r2SCAN+U run on rhombohedral K₂FeIO₆ (space group R3̄m, No. 166) finished: formation energy per atom = -1.29 eV per atom
r²SCAN run on L12 UIr₃ finished: formation energy per atom = -0.67 eV per atom
r2SCAN+rVV10 run on rock-salt CaSe finished: formation energy per atom = -2.34 eV per atom [lab value: formation enthalpy = -88 kcal/mol, or -1.91 eV/atom (298 K)]
r2SCAN+U run on Li3Fe5Mo2O10 (space group P-1) finished: formation energy per atom = -1.77 eV per atom
r²SCAN run on FeSbTe (space group P21/c), no spin finished: formation energy per atom = 0.03 eV per atom
PBE run on cubic Ca₂CdPb (space group Fm3̄m, No. 225) finished: formation energy per atom = -0.51 eV per atom
r²SCAN run on monoclinic Cu₅Au₄O₁₁ (space group C2, No. 5) finished: formation energy per atom = -0.41 eV per atom
PBE run on tetragonal Ba₂BC₂ (space group I4/mmm, No. 139) finished: formation energy per atom = 0.18 eV per atom
r²SCAN run on tetragonal TlOs₂O₄(PO₄) (space group I4/mmm, No. 139) finished: formation energy per atom = -1.45 eV per atom
HSE06 run on orthorhombic Cs₂KAg₂Cl₅ (space group Immm, No. 71) finished: formation energy per atom = -1.50 eV per atom
r²SCAN run on hexagonal K₂MnF₆ finished: formation energy per atom = -3.01 eV per atom
r²SCAN run on monoclinic NaRe₂ON₃ (space group Pm, No. 6) finished: formation energy per atom = -0.65 eV per atom
r²SCAN run on β1-NiZn (space group P4/mmm, No. 123) finished: formation energy per atom = -0.24 eV per atom
r²SCAN run on NaAl(CO3)2 (space group P-31c) finished: formation energy per atom = -2.08 eV per atom
PBE run on tetragonal SmOBr (space group P4/nmm, No. 129) finished: formation energy per atom = -2.88 eV per atom [lab value: formation enthalpy = -941.3 kJ/mol (with estimated heat capacities, at 298 K, by Knudsen effusion)]
r2SCAN+rVV10 run on orthorhombic Rb₂Cr₃Te₄ (space group Ibam, No. 72) finished: formation energy per atom = -0.62 eV per atom